First-principles data

HgTe [P3221] was studied in HSE06, where its calculated electronic band gap equals 1.06 eV. Experiment gives HgTe (F-43m) a band gap of 0 eV (a semimetal, at an unstated temperature).
Within GW (G₀W₀@PBE), Li3NbS4 [P-43m] (+2.25% biaxial strain in the (001) plane) is found to have a calculated electronic band gap of 5.10 eV.
tetragonal PbSi9 [I-4] was studied in r2SCAN, where its calculated electronic band gap equals 0.66 eV.
Within PBE0@PBE, orthorhombic AlB2N3 [Fmm2] (at 3 GPa) is found to have a calculated electronic band gap of 4.41 eV.
monoclinic TiZr2HfO8 [Pm] (+1% uniaxial strain along [001]) was studied in PBEsol, where its calculated electronic band gap equals 3.40 eV.
Within PBEsol, Y2Sc2GaN5 [R3m] is found to have a calculated electronic band gap of 0.37 eV.
rhombohedral Cd2SSe [R3m] (+3.6% shear strain between [11-20] and [0001]) was studied in vdW-DF2, where its calculated electronic band gap equals 0.28 eV.
Pb2ZrGeO6 [Pmm2] was studied in r2SCAN, where its calculated electronic band gap equals 2.62 eV.